Na2MnScO3F in P4/nmm was studied in r²SCAN+U, where its maximum on-site magnetic moment equals 4.25 μB, its μ0M equals 0.00 T and its energy advantage of parallel spin alignment over the best alternative arrangement equals -46 meV per magnetic atom.
Within r²SCAN+U, Ra2FePdO6 in P2/c is found to have a maximum on-site magnetic moment of 3.24 μB, a μ0M of 0.00 T and an energy advantage of parallel spin alignment over the best alternative arrangement of -84 meV per magnetic atom.
Within r²SCAN+rVV10, CuF2 (cupric fluoride) in Pmmn (remark: the magnetic order is undecided) is found to have a maximum on-site magnetic moment of 0.77 μB, a μ0M of 0.34 T and an energy advantage of parallel spin alignment over the best alternative arrangement of 0.0 meV per magnetic atom. When CuF2 (monoclinic distorted rutile, P21/c) is measured, the ordered moment is 0.75 μB (for Cu, neutron powder diffraction).
Within r²SCAN+U, Sr2CoIrO6 in P-1 is found to have a maximum on-site magnetic moment of 2.63 μB and a μ0M of 0.00 T.
K4Cr3O6Cl7 in C2/m was studied in DFT-r2SCAN, where its maximum on-site magnetic moment equals 2.35 μB, its μ0M equals 0.07 T and its energy advantage of parallel spin alignment over the best alternative arrangement equals 0.0 meV per magnetic atom.
Within r²SCAN+U, Mn3O2(PO4)2 in P-1 (remark: the magnetic order is undecided) is found to have a maximum on-site magnetic moment of 3.34 μB, a μ0M of 0.00 T and an energy advantage of parallel spin alignment over the best alternative arrangement of -20 meV per magnetic atom.
Within DFT-r2SCAN, Zr2Co2Pb in Cmmm is found to have a maximum on-site magnetic moment of 1.25 μB, a μ0M of 0.00 T, a spin polarization ratio at the Fermi energy (absolute value) of 0.0 % and an energy advantage of parallel spin alignment over the best alternative arrangement of -13 meV per magnetic atom.
USc2Zr2Pt5 in Cmcm was studied in DFT-r2SCAN, where its maximum on-site magnetic moment equals 2.04 μB, its μ0M equals 0.00 T, its spin polarization ratio at the Fermi energy (absolute value) equals 0.0 % and its energy advantage of parallel spin alignment over the best alternative arrangement equals -6 meV per magnetic atom.
NaVF3 in Pnma was studied in r²SCAN+rVV10, where its maximum on-site magnetic moment equals 2.24 μB, its μ0M equals 0.00 T and its energy advantage of parallel spin alignment over the best alternative arrangement equals -6 meV per magnetic atom.
LuRu2In in Fm-3m was studied in DFT-r2SCAN, where its maximum on-site magnetic moment equals 0.18 μB, its μ0M equals 0.06 T, its spin polarization ratio at the Fermi energy (absolute value) equals 15 % and its energy advantage of parallel spin alignment over the best alternative arrangement equals 1 meV per magnetic atom.
Cd2Mn3Fe2S8 in Cm was studied in r²SCAN+rVV10, where its maximum on-site magnetic moment equals 4.08 μB, its μ0M equals 0.18 T and its energy advantage of parallel spin alignment over the best alternative arrangement equals -286 meV per magnetic atom.
Gd2Ru3Os in P63/mmc was studied in DFT-r2SCAN, where its maximum on-site magnetic moment equals 7.17 μB, its μ0M equals 1.34 T and its spin polarization ratio at the Fermi energy (absolute value) equals 7 %.
Mn2CH2 in P-3m1 was studied in DFT-r2SCAN, where its maximum on-site magnetic moment equals 2.21 μB, its μ0M equals 1.60 T, its spin polarization ratio at the Fermi energy (absolute value) equals 26 % and its energy advantage of parallel spin alignment over the best alternative arrangement equals 24.7 meV per magnetic atom.
Within r²SCAN+U, NaCr2O5 in C2/c is found to have a maximum on-site magnetic moment of 2.07 μB, a μ0M of 0.38 T, a spin polarization ratio at the Fermi energy (absolute value) of 100 % and an energy advantage of parallel spin alignment over the best alternative arrangement of 12 meV per magnetic atom.
NiVO3 in P-1 was studied in r²SCAN+rVV10 (remark: the magnetic order is undecided), where its maximum on-site magnetic moment equals 1.55 μB.
La4Ni3O10 (La4310) in I4/mmm was studied in r²SCAN+U (remark: the magnetic order is undecided), where its maximum on-site magnetic moment equals 1.41 μB, its μ0M equals 0.23 T, its spin polarization ratio at the Fermi energy (absolute value) equals 100 % and its energy advantage of parallel spin alignment over the best alternative arrangement equals 0.0 meV per magnetic atom.
U3Fe5Ge2 in P4/mmm was studied in DFT-r2SCAN, where its maximum on-site magnetic moment equals 2.88 μB, its μ0M equals 1.12 T and its spin polarization ratio at the Fermi energy (absolute value) equals 5 %.
BaLaTiO4 in P4/nmm was studied in DFT-r2SCAN, where its maximum on-site magnetic moment equals 0.41 μB, its μ0M equals 0.00 T, its spin polarization ratio at the Fermi energy (absolute value) equals 0.0 % and its energy advantage of parallel spin alignment over the best alternative arrangement equals -10 meV per magnetic atom.
Ba3Mn2Ni4As6 in Fmmm was studied in DFT-r2SCAN, where its maximum on-site magnetic moment equals 3.70 μB, its μ0M equals 0.00 T, its spin polarization ratio at the Fermi energy (absolute value) equals 0.0 % and its energy advantage of parallel spin alignment over the best alternative arrangement equals -104 meV per magnetic atom.
GdRhSnH2 in P63/mmc was studied in DFT-r2SCAN, where its maximum on-site magnetic moment equals 7.02 μB, its μ0M equals 1.20 T, its spin polarization ratio at the Fermi energy (absolute value) equals 15 % and its energy advantage of parallel spin alignment over the best alternative arrangement equals 14 meV per magnetic atom.
Within r²SCAN+U, ZnCo3O4 in Pm is found to have a maximum on-site magnetic moment of 2.47 μB, a μ0M of 0.00 T and an energy advantage of parallel spin alignment over the best alternative arrangement of -45 meV per magnetic atom.
Within r²SCAN+U, YbCr(BO3)2 in R-3 is found to have a maximum on-site magnetic moment of 2.46 μB, a μ0M of 0.23 T and an energy advantage of parallel spin alignment over the best alternative arrangement of -14 meV per magnetic atom.
Within DFT-r2SCAN, Cu2MgO4 in Imma is found to have a maximum on-site magnetic moment of 0.99 μB, a μ0M of 0.63 T, a spin polarization ratio at the Fermi energy (absolute value) of 2 % and an energy advantage of parallel spin alignment over the best alternative arrangement of 21 meV per magnetic atom.
Within r²SCAN+rVV10, CuPdTi2Se4 in C2/m (remark: the magnetic order is undecided) is found to have a maximum on-site magnetic moment of 0.46 μB, a μ0M of 0.07 T, a spin polarization ratio at the Fermi energy (absolute value) of 74 % and an energy advantage of parallel spin alignment over the best alternative arrangement of 3 meV per magnetic atom.
Fe4F13 in R-3m was studied in r²SCAN+U, where its maximum on-site magnetic moment equals 4.08 μB, its μ0M equals 0.00 T and its energy advantage of parallel spin alignment over the best alternative arrangement equals -166 meV per magnetic atom.
LaVGe in I4/mmm was studied in DFT-r2SCAN, where its maximum on-site magnetic moment equals 2.26 μB, its μ0M equals 0.00 T, its spin polarization ratio at the Fermi energy (absolute value) equals 0.0 % and its energy advantage of parallel spin alignment over the best alternative arrangement equals -82.7 meV per magnetic atom.
Within r²SCAN+U, Ca2CrCl6 in C2 (remark: the magnetic order is undecided) is found to have a maximum on-site magnetic moment of 3.47 μB, a μ0M of 0.15 T and an energy advantage of parallel spin alignment over the best alternative arrangement of 0.0 meV per magnetic atom.
FeBeB in Pnma was studied in DFT-r2SCAN, where its maximum on-site magnetic moment equals 1.37 μB, its μ0M equals 0.00 T, its spin polarization ratio at the Fermi energy (absolute value) equals 0.0 % and its energy advantage of parallel spin alignment over the best alternative arrangement equals -53 meV per magnetic atom.
YMn3O6 in Pban was studied in DFT-r2SCAN, where its maximum on-site magnetic moment equals 3.22 μB, its μ0M equals 0.41 T and its energy advantage of parallel spin alignment over the best alternative arrangement equals -97 meV per magnetic atom.
Yb2Be2NiSi2O10 in P21/c was studied in r²SCAN+U (remark: the magnetic order is undecided), where its maximum on-site magnetic moment equals 1.69 μB, its μ0M equals 0.00 T and its energy advantage of parallel spin alignment over the best alternative arrangement equals -5 meV per magnetic atom.
Fe9Co4Si3 in Fm-3m was studied in DFT-r2SCAN, where its maximum on-site magnetic moment equals 3.08 μB, its μ0M equals 1.81 T, its spin polarization ratio at the Fermi energy (absolute value) equals 44 % and its energy advantage of parallel spin alignment over the best alternative arrangement equals 43 meV per magnetic atom.
GdAsO4 (gadolinium orthoarsenate) in I41/amd was studied in DFT-r2SCAN, where its maximum on-site magnetic moment equals 6.88 μB, its μ0M equals 0.00 T and its energy advantage of parallel spin alignment over the best alternative arrangement equals -1 meV per magnetic atom.